With PBE+D3(BJ), we obtain for the neutral point defect Ga_{Se} (site 2 of 3) in ordered GaSe0.75S0.25 [R3m, rhombohedral] (32 atoms per supercell) (remark: doubtful: the moment doesn't fit the electron count, so bands are partly filled on this k-mesh) a total magnetization of the cell of 0.630 μB and a maximum local spin moment of 0.093 μB.
With PBE+D3(BJ), we obtain for the neutral point defect Bi_{Se} in skippenite (Bi2Se2Te) (35 atoms per supercell) (remark: doubtful: the moment doesn't fit the electron count, so bands are partly filled on this k-mesh) a total magnetization of the cell of 0.673 μB and a maximum local spin moment of 0.077 μB.
With r2SCAN+rVV10, we obtain for LiAlO2 [Pna21] (remark: doubtful: it includes the strain energy of another functional's geometry) an E_form of -3.04 eV atom⁻¹. Measurements on LiAlO2 (γ, P41212) find a formation enthalpy of -1188.7 kJ/mol, or -3.0799 eV/atom (298.15 K, solution calorimetry).
Calculations on Ga2AlPSb2 [P3m1] with DFT-r2SCAN yield a density of states within about 0.4 eV of the Fermi energy of 0.043 states/eV per atom.
With DFT-r2SCAN, we obtain for the (001) surface of TaVO5 [P21/m] (12.4 Å film) an electron affinity of 5.36 eV.
Calculations on the point defect Bi_{V} in Hf2TiVN4 [P2/m, monoclinic] (1/4 substitution) with DFT-PBEsol yield a density of states within about 0.4 eV of the Fermi energy of 0.374 states/eV per atom, a spin polarization near EF of -1.40 %, a total magnetization of the cell of 1.585 μB and a maximum local spin moment of 1.676 μB.
Calculations on the (11-20) surface of HgZnTe2 [P3m1] (4.4 Å film) with DFT-PBEsol yield an E_vac − E_VBM of 5.44 eV.
Calculations on InSb-I with SevenNet-l3i5 (machine-learned potential) yield a G_VRH of 11.90 GPa, an isotropic Young's modulus in the Voigt–Reuss–Hill (VRH) scheme of 32.30 GPa, an elastic constant C11 of 49.41 GPa, an elastic constant C12 of 31.81 GPa, an elastic constant C44 of 14.56 GPa and a Poisson's ratio (Hill) of 0.357. In experiments on it, the shear modulus is 22.1 GPa (isotropic average of measured elastic constants), the Young's modulus is 61.9 GPa (zincblende, isotropic polycrystal average), the C11 is 67.2 GPa (ZnS type, single crystal, adiabatic), the C12 is 36.45 GPa (300 K, ultrasound), the C44 is 30.2 GPa (cubic, single crystal, 298 K) and the Poisson's ratio is 0.27 (sphalerite).
Calculations on the (101) surface of L10 CoPt [P4/mmm] (13.1 Å film) with DFT-PBEsol yield an E_vac − EF of 5.34 eV.
Calculations on CaMnSi [P4/nmm, tetragonal] with DFT-PBEsol yield a density of states within about 0.4 eV of the Fermi energy of 0.747 states/eV per atom, a spin polarization near EF of -14.87 % and a maximum local spin moment of 1.935 μB. As measured, CaMnSi (P4/nmm) has an ordered moment of 3.3 μB (for Mn, roughly, by neutron diffraction).
With PBEsol+D3(BJ), we obtain for the (110) surface of LaSO [Cmce] (10.9 Å film) (remark: doubtful: it includes the strain energy of another functional's geometry) a surface formation energy of 1.43 J/m².
With DFT (LDA), we obtain for the (0001) surface of GaAlO3 [R-3] (8.9 Å film) an E_vac − E_VBM of 6.95 eV.
With DFT-PBEsol, we obtain for PbCl2-type SrF2 a lattice parameter a of 6.258 Å, a lattice parameter b of 3.770 Å and a cell length c of 7.393 Å.
Calculations on fluorite-type CoSi2(111) surface [Fm-3m, cubic] (9.2 Å thick layer) with DFT-PBEsol yield an E_vac − EF of 5.24 eV. Measurements on CoSi2 (Fm-3m) find a work function of 4.4 eV (approximate mid-value of reported values).
Calculations on ordered Sc0.5Ga0.5N(10-10) surface [R-3m, rhombohedral] (4.5 Å thick layer) with DFT-PBE yield an E_vac − EF of 3.02 eV.
With DFT-r2SCAN, we obtain for Al2ZrO5 [Cmcm, orthorhombic] a calculated density of 4.193 g/cc, a mean nearest-neighbor separation of 1.883 Å, a lattice parameter a of 3.632 Å, a lattice parameter b of 9.535 Å, a cell length c of 10.30 Å and a Zr–neighbour distance averaged over the 6 closest atoms of 2.098 Å.
With DFT-r2SCAN, we obtain for TiSn3S4Te3Se [Cm, monoclinic] (remark: doubtful: it includes the strain energy of another functional's geometry) a ΔE_mix vs. R3m TiSn3S4Te4 and R3m TiSn3S4Se4 of -7.046 meV atom⁻¹.
Calculations on In substituting for Zn (site 2 of 2) in MgZn3O4 [I-42m] (1 in 12) with PBE+D3 yield a substitution energy of 0.86 eV.
Calculations on PdSi(001) surface [P2_13, cubic] (7.3 Å thick layer) with optB88-vdW yield an E_vac − EF of 4.72 eV.
With DFT-PBE, we obtain for SnSi3GeC3 [Cm, monoclinic] a density of states within about 0.4 eV of the Fermi energy of 0.046 states/eV per atom.
Calculations on the (110) surface of zinc-blende CdTe [F-43m] (9.1 Å film) with DFT-PBEsol yield an E_vac − E_VBM of 5.28 eV. Measurements on it find an ionisation energy of 5.78 eV ((110) face).
Calculations on GaAl2N2As(100) surface [I-4m2, tetragonal] (6.8 Å thick layer) with DFT-PBEsol yield an E_vac − EF of 3.61 eV.
With GFN1-xTB (tight binding), we obtain for Si [I4_1/amd, tetragonal] (-0.8% biaxial strain in the (001) plane) a calculated maximum gap around the Fermi energy of 0.349 eV and a calculated energy gap between occupied and unoccupied states of 0.349 eV. In the lab, unstrained Si (phase not stated) shows a band gap of 1.1 eV (indirect, bulk).
Calculations on the point defect P_{Si} (next to 2 C) in Si3C [P-4m2, tetragonal] (1/24 substitution) with WC yield a density of states within about 0.4 eV of the Fermi energy of 0.122 states/eV per atom.
With DFT-r2SCAN, we obtain for the neutral point defect V_{W} in α-WP2 (36 atoms per supercell) an average outward relaxation of the first-neighbor shell around the defect of -0.040 Å and a largest host-atom relaxation distance of 0.176 Å.
Calculations on the point defect O_{N} in GaBNP [P-6m2, hexagonal] (25% O-doped) with PBE+D3(BJ) yield a lattice parameter a of 3.194 Å, a cell length c of 6.224 Å, an average distance from the impurity site to the 3 nearest atoms of 1.919 Å and a relative change in volume per atom of -7.035 %.
Calculations on the neutral point defect Mo_{Nb} (site 2 of 2) in NbMoN2 [P3m1, trigonal] (32-atom supercell, referenced to the pure elements) with DFT-r2SCAN yield an E_form of 1.12 eV.
Calculations on a neutral H interstitial in IrO2 [P42/mnm] (24-atom cell, O-rich) with DFT-PBEsol yield an E_form of 0.11 eV.
With DFT-PBEsol, we obtain for D019 MoCo3(0001) surface (8.2 Å thick layer) a density of states within about 0.2 eV of the Fermi energy of 1.150 states/eV per atom, a spin polarization near EF of -37.51 % and a maximum local spin moment of 0.733 μB.
With DFT-r2SCAN, we obtain for WMoIrCo4Cu [Pm, monoclinic] a density of states within about 0.4 eV of the Fermi energy of 0.858 states/eV per atom and a ΔE_mix vs. Amm2 WMoIrCo5 and Amm2 WMoIrCu5 of 62.03 meV atom⁻¹.
With vdW-DF-C09, we obtain for MnFeNi(11-20) surface [P3m1, trigonal] (3.6 Å thick layer) (remark: doubtful) a density of states within about 0.2 eV of the Fermi energy of 1.774 states/eV per atom.
Calculations on the neutral point defect H_{i} in hcp Cu (36 atoms per supercell) with LAK yield a density of states within about 0.4 eV of the Fermi energy of 0.286 states/eV per atom.